At the r2SCAN meta-GGA level, rhombohedral BiO₃Y (R3c, #161) shows a bulk elastic modulus of 48 GPa. At the r2SCAN0 level, cubic Ba₂ErO₆Sb (Fm3̄m, #225) (remark: 4f levels left out) shows a calculated VBM–CBM gap of 7.16 eV. According to r2SCAN+rVV10, kappa-phase BHf₉Mo₄ has a magnetic moment of 0.00 Bohr magnetons per atom. At the r2SCAN meta-GGA level, tetragonal CaMg₂N₄U (I4/mmm, #139) shows a volume per atom of 12.6 Å³/atom. According to r2SCAN meta-GGA, the (1 0 1̄) surface plane of monoclinic LiO₆Ti₃ (C2/m, #12) has a workfunction of 3.27 eV. At the rev-vdW-DF2 level, Ba2ZnN2 (I4/mmm) shows a volume per atom of 22.2 Å³/atom. As measured, it has a volume of 22.51 Å³/atom (diffraction). According to the bands' velocities (r2SCAN, with PBEsol's spin-orbit correction), orthorhombic As₄HfLu₃ (Cmmm, #65) has a r2SCAN plasma frequency of 4.14 eV. According to phonons alone in r2SCAN, at 300 K, tetragonal BCaNNi (P4/nmm, #129) has an electron λ_mfp (300 K, r2SCAN, any SOC correction applied) of 10.6 nm and an intrinsic (phonon-limited) resistivity ρ at 300 K of 47.44 uOhm cm.